First-principles data

B6O13Zn4 in I-43m, no. 217, (110)-oriented surface by DFT-r2SCAN (remark: may be polar) -> surface energy per unit area 1.65 J/m2
HfN2Zr in R-3m, no. 166 by DFT-r2SCAN -> cell volume per atom 11.8 Å³ per atom
SSe11 in C2, no. 5 by strained cells' stresses (r²SCAN+rVV10) -> longitudinal modulus CL as entered in AMSET 35 GPa
Bi2La5O6 in I4/mmm, no. 139 by DFT-r2SCAN -> width of the transparency window above the lowest plasmon 0.90 eV, width of the energy window where the principal components of Re ε differ in sign 1.65 eV, chroma √(a*² + b*²) 34, CIE 1976 lightness (L*) 42, color coordinate a* 33, b* color value (+ yellow, − blue) -3
Zn2TaN3 in Cmc21 by DFT-HSE06 -> theoretical band gap 3.61 eV [expt.: Zn2TaN3 (alloy, P63mc): band gap 2.4 eV (film, UV-Vis absorption)]
Au4Pd4Sm in I4/mmm, no. 139 by DFT-r2SCAN (remark: 4f levels left out) -> theoretical band gap 0.00 eV
PtPo7O16 in C2/c by DFT-r2SCAN -> elastic shear modulus 53 GPa, Young's modulus 125 GPa
IrP4Pt in P21/c, no. 14 by DFT-r2SCAN -> cell volume per atom 15.5 Å³ per atom
SmAc3Be4O10 in P1 by DFT-HSE06 (remark: 4f levels left out) -> theoretical Eg^dir 5.87 eV, theoretical band gap including spin-orbit coupling 5.82 eV
NaO6Pb2Re in Pa-3, no. 205 by DFT-r2SCAN -> formation enthalpy -1.62 eV atom⁻¹
cubic BaSnO3 in Pm-3m, temperature: 300, grain: 20, mass of: O, mass: 4.0 by Boltzmann equation in the hybrid HSE06, with O's mass set to 4 -> direction-averaged lattice thermal conductivity κ_lat at 300 K from the HSE06 phonon BTE with one element's atomic mass altered 12.82 W/(m K), maximum directional κ_lat at T = 300 K from the phonon BTE with HSE06 force constants and an artificial mass for one element 12.82 W/(m K), lattice thermal conductivity along the least conductive direction at 300 K (BTE, HSE06, atomic mass of one element changed) 12.82 W/(m K), HSE06 BTE anisotropy factor of κ_lat (max/min over directions) at T = 300 K with the mass of one atomic species changed 1.00, directionally averaged lattice thermal conductivity of the isotopically pure crystal at 300 K from the Boltzmann transport equation using HSE06, with an altered atomic mass for one element 13.29 W/(m K), phonon ⟨Γ/ω⟩ at 300 K (HSE06, BTE, modified mass for one element) 2.22 %
Ge4O3F9 in R3 by r²SCAN+rVV10 -> elastic shear modulus 38 GPa, Young's modulus 92 GPa